First-principles data

According to DFT-PBE, L10 MgIn has a mean atomic volume of 23.5 A^3/atom. Measurements on MgIn (P4/mmm) find a volume of 23.03 Å³/atom (diffraction).